r2SCAN0 run on CsLaP4O12 in P21, on the r2SCAN structure finished: calculated E_gap = 8.28 eV
SCAN run on BaTiSi3O9 in P-6c2 finished: lattice constant a = 6.635 Å, lattice parameter c = 9.778 Å [measured: a = 6.641, c = 9.76 Å (benitoite)]
RPBE run on RbCuZrS3 in Cmcm finished: calculated E_gap = 0.69 eV [measured: band gap = 1.44 eV (diffuse reflectance)]
DFT (PBE) run on DyVO4 in I41/amd finished: lattice constant a = 7.195 Å, lattice parameter c = 6.306 Å [measured: a = 7.143, c = 6.313 Å (zircon)]